Simulation summary

Ta₃W₂Ru(101) slab in P4/mmm, tetragonal, 12.1 Å thick film by r²SCAN => E_vac − E_F 3.81 eV
CoCu8 in I4/mmm, (101) surface, 9.7 Å film by r²SCAN => N(E) within ~0.2 eV of E_F 0.376 states/eV per atom, DOS spin polarization near E_F -13.55 %, largest on-site spin moment 1.950 μB
Sc₄As₃Te in P6₃/mmc, hexagonal, Pb incorporated on the As sublattice (PbAs) (site 1 of 2), 1 of 18 replaced by HSE06 => substitution energy E_sub 2.79 eV
ScHf₄Rh₅(101) slab in P4/mmm, tetragonal, 12.6 Å thick film by PBEsol => N(E) within ~0.2 eV of E_F 0.858 states/eV per atom
Mg₅Zn₄Al₄(101) slab in I4/m, tetragonal, 11.3 Å thick film by r²SCAN => N(E) within ~0.2 eV of E_F 0.333 states/eV per atom
Ag7Cu in P4/mmm by PBEsol => volume 16.0 Å^3/atom
MnFeSi in P3m1, trigonal, neutral antisite Mn on the Fe sublattice (MnFe) (next to 2 Mn and 6 Si), calculated in a cell of 36 atoms by SCAN (remark: not the ground state; doubtful: the run may have ended in a false, metastable or unconverged electronic or spin state) => M_tot per cell 15 μB, largest on-site spin moment 2.598 μB
theta-Al2Cu in I4/mcm, Ta substituting for Cu, 25% Ta by M11-L => N(E) within ~0.4 eV of E_F 0.340 states/eV per atom
PuNiC2 in Amm2 by TM (remark: doubtful: the average over energy may be far from the value at the Fermi level itself, and can even change the other way) => N(E) within ~0.4 eV of E_F 1.190 states/eV per atom
CeZn₅ in P6/mmm, hexagonal, neutral H interstitial (Hᵢ), calculated in a cell of 36 atoms by PBEsol (remark: doubtful) => N(E) within ~0.4 eV of E_F 1.598 states/eV per atom, DOS spin polarization near E_F 40.64 %, M_tot per cell 3.077 μB
AgAuNi₆In₂ in Cm, monoclinic by TM => calculated bandgap 0.00 eV
Co2Ge3O8 in C2/m by HSE06 (remark: doubtful: two programs disagree under PBEsol) => calculated bandgap 3.62 eV
SrSi₆ in Cmcm, orthorhombic, Al incorporated on the Si sublattice (AlSi) (site 2 of 3), 1 of 36 replaced by LDA (remark: doubtful: it includes the strain energy of another functional's geometry) => substitution energy E_sub -0.07 eV
δ-SrSiO₃, Ba incorporated on the Sr sublattice (BaSr) (site 3 of 3), 1 of 6 replaced by PBEsol+D3(BJ) (remark: doubtful: it includes the strain energy of another functional's geometry) => substitution energy E_sub 0.04 eV
MgAl₂O₄ in I4₁/amd, tetragonal, Se incorporated on the Al sublattice (SeAl), 1 of 8 replaced by TASK => M_tot per cell 0.995 μB, largest on-site spin moment 0.468 μB
Sc₄HfN₅(010) slab in Immm, orthorhombic, 8.9 Å thick film by HSE06 => calculated bandgap 0.00 eV
SnSi₁₁ in P31m, trigonal by PBEsol => lattice parameter a 6.729 Å, c-axis lattice parameter 6.425 Å
Sc₂InS₄ in I4₁/amd, tetragonal, Se incorporated on the S sublattice (SeS), 1 of 16 replaced by WC => N(E) within ~0.4 eV of E_F 0.377 states/eV per atom
Sc₂Rh₅ZnB₂ in P4/mbm, tetragonal, Se incorporated on the B sublattice (SeB), 1 of 8 replaced by HSE06 => substitution energy E_sub 1.64 eV
Mn₁₀Ge₃Si₃ in P6̄2m, hexagonal, neutral Mn vacancy defect (VMn) (next to 3 Ge, 10 Mn and 2 Si), calculated in a cell of 32 atoms by PBEsol+DMFT => largest persistent d-electron local moment in the paramagnet 3.070 μB, highest instantaneous on-site magnetic moment of the d electrons 3.336 μB
La₈P₄SeS₂ in C2/m, monoclinic by r²SCAN => crystal density 5.291 g/cc, ⟨d_NN⟩ 2.965 Å, lattice parameter a 11.98 Å, cell parameter along the b axis 12.01 Å, c-axis lattice parameter 8.477 Å, conventional-cell β 134.8 degrees
Lu2Si2O7 in C2/m, Sc substituting for Lu, 10% Sc by r2SCAN0+SOC => calculated largest gap near E_F 7.593 eV, calculated ε(lowest unoccupied) − ε(highest occupied) 7.593 eV; vs experiment: undoped Lu2Si2O7 (C2/m): optical gap 7.15 eV (10 K, exciton peak in synchrotron VUV luminescence excitation)
Cs₅AuO₂Se in P4/mmm, tetragonal by DD-r2SCANH => calculated largest gap near E_F 3.422 eV, calculated ε(lowest unoccupied) − ε(highest occupied) 3.422 eV
MnAlSi in Pnma, orthorhombic by LDA => calculated bandgap 0.39 eV
Y₂Rh₂Zn in C2/c, monoclinic by PBEsol => ΔH_f -0.72 eV atom⁻¹
Hf₂AlSi₂ in Immm, orthorhombic by HSE06 (remark: doubtful: it includes the strain energy of another functional's geometry) => ΔH_f -0.69 eV atom⁻¹
V₂AlC MAX phase, Ta incorporated on the vanadium sublattice (Ta_V), 1 of 16 replaced by HSE06 => N(E) within ~0.4 eV of E_F 0.387 states/eV per atom
NiCu2Sn4 in C2/m, (001) surface, 15.4 Å film by r2SCAN+rVV10 => surface energy per unit area 0.92 J m-2
La₂BiSbO₈ in I4̄, tetragonal by PBEsol => average electron effective mass 0.54 m_e
La₂AsSb(110) slab in P4/mmm, tetragonal, 12.6 Å thick film by PBEsol => N(E) within ~0.2 eV of E_F 0.076 states/eV per atom
Ta3Nb4Rh in P4/mmm, (110) surface, 11.5 Å film by optB88-vdW (remark: doubtful: it includes the strain energy of another functional's geometry) => surface energy per unit area 2.49 J m-2
Cd₄ZnTe₅(010) slab in Cm, monoclinic, 6.8 Å thick film by N12 => electron affinity 3.45 eV